First-principles data

According to PBE0, orthorhombic PdSe2 in Pbca (remark: without LO-TO splitting) has a highest Γ-point phonon frequency of 286 cm^-1. In experiments on it, the highest zone-centre phonon is 271.5 cm⁻¹ (orthorhombic puckered pentagonal layered, 300 K, Raman).
According to HSEsol, skutterudite cobalt triarsenide (remark: without LO-TO splitting) has a highest Γ-point phonon frequency of 350 cm^-1.